Computed values

Ni7O8 [P-3m1] was studied in r²SCAN+U, where its computed band-gap energy equals 0.00 eV.
Bi2FeTe5 [P-3m1] was studied in r²SCAN+rVV10, where its mass density equals 6.88 g/cc, its energy relative to competing phases equals 94 meV/atom, its atomisation energy per atom equals 2.93 eV per atom and its total density of states (TDOS) at EF equals 0.09 per eV per atom.
Within r²SCAN+U, CaFe8In4V2O24 [C2] is found to have a V/N of 12.6 Å³/atom.
Fr2SrCdAt6 (10-10) [P-3m1] was studied in r²SCAN+rVV10, where its γ_surf equals 0.14 J/m².
AgNiPS4 [P42/mbc] was studied in r²SCAN+rVV10, where its net magnetization equals 0.00 μ_B/atom.
Within r²SCAN+rVV10, MoGe3P5 [P-3] is found to have a V/N of 19.9 Å³/atom.
TlRuO4 [P2] was studied in r²SCAN, where its formation enthalpy equals -0.93 eV per atom.
Cu2SnO5 [C2/c] was studied in r²SCAN+rVV10, where its computed lowest direct bandgap equals 0.83 eV.
HfTi2N4 [C2/m] was studied in r²SCAN, where its formation enthalpy equals -1.70 eV per atom.
trivanadium pentoxide [Cmc2_1] was studied in r²SCAN+U, where its B0 equals 193 GPa. Experimentally, V3O5 (phase not stated) has a bulk modulus of 269 GPa (single crystal, isothermal, linear P-V fit to 5.5 GPa, static compression).
Sr3Fe2O5 [Cmmm] was studied in UppASD on a fit to orders in HSE06 (remark: near the ordering temperature), where its highest magnon frequency at 300 K equals 10.1 THz.
Li2NiO2 [Immm] was studied in r²SCAN+U, where its mass density equals 3.76 g/cc and its energy relative to competing phases equals 56 meV/atom.
CdOI2 [P21/c] was studied in r²SCAN+rVV10, where its formation enthalpy equals -0.64 eV per atom.
CaNi4Si [Pmma] (spin-paired calculation) was studied in r²SCAN, where its mass density equals 6.28 g/cc, its atomisation energy per atom equals 4.63 eV per atom and its total density of states (TDOS) at EF equals 0.406 per eV per atom.
Ti2OSe2 [I4/mmm] was studied in HSE06+D3, where its formation enthalpy equals -1.85 eV per atom.
Within r²SCAN, MoMnCo2 [Fm-3m] is found to have a net magnetization of 1.69 μ_B/atom.
Sc2Fe3Si (10-12) [P6_3/mmc] was studied in PBEsol, where its work function φ equals 3.43 eV.
Within r²SCAN, LaSc3Si3 [Cmcm] is found to have a V/N of 21.5 Å³/atom.
Within r²SCAN, Ca3CrO4 [Pmmm] is found to have a V/N of 13.1 Å³/atom.
CoRhZrTe6 [P-31m] was studied in r²SCAN+rVV10, where its V/N equals 25.5 Å³/atom.
Ti3Mn2 [I4/mmm] (u: 5.4, double counting: fixed, bands: r2scan, kelvin: 600) was studied in r²SCAN+DMFT at 600 K with U = 5.4 eV and a fixed double counting, paramagnetic, where its computed paramagnetic-phase band gap from dynamical mean-field theory equals 0.0 eV, its DFT+DMFT mass enhancement factor equals 1.25, its DMFT electronic specific heat coefficient per formula unit equals 15.4 mJ/(mol K²), its largest screened local moment along one axis from paramagnetic DMFT equals 0.19 μB and its largest equal-time local moment ⟨m_z²⟩^(1/2) from dynamical mean-field theory (DMFT) equals 1.77 μB.
Within r²SCAN+rVV10, Mg2Sc2Se5 [C2/m] is found to have a formation enthalpy of -1.75 eV per atom.
Within r²SCAN, Ga4Ge3 [I4/mmm] is found to have a mass density of 5.84 g/cc, an energy relative to competing phases of 224 meV/atom, an atomisation energy per atom of 3.06 eV per atom and a total density of states (TDOS) at EF of 0.26 per eV per atom.
MnTcF6 [P2/c] was studied in r²SCAN with spin-orbit coupling, where its weak ferromagnetic moment per magnetic atom equals 0.181 μB and its canting angle equals 2.83 deg.
Ag(BF4)F [P4/n] was studied in r²SCAN+rVV10, where its V/N equals 12.2 Å³/atom. As measured, it has a volume of 12.86 Å³/atom (diffraction).
Within r²SCAN+U, CuAuCrO5 [Pna2_1] (remark: the magnetic order is undecided) is found to have a largest local moment of 0.86 μB, a saturation magnetisation μ_0M_s of 0.05 T and a lowest energy among non-FM spin configurations, referenced to FM of -6 meV per magnetic atom.
AgZrO3 [P-1] was studied in r²SCAN, where its net magnetization equals 0.00 μ_B/atom.
Within r²SCAN, Tb6Al3Sb [Pmc2_1] is found to have a V/N of 27.1 Å³/atom.
tetragonal LiYO2 [I41/amd] was studied in r²SCAN, where its computed band-gap energy equals 5.01 eV.
Within r²SCAN, YBi2OsO7 [Amm2] is found to have a computed band-gap energy of 0.75 eV.
Within r²SCAN, Sr2Y2O5 [P2_1/m] is found to have a mass density of 5.17 g/cc and an atomisation energy per atom of 6.33 eV per atom.
Nb12CrAl5C6 [P-62m] was studied in r²SCAN, where its formation enthalpy equals -0.52 eV per atom.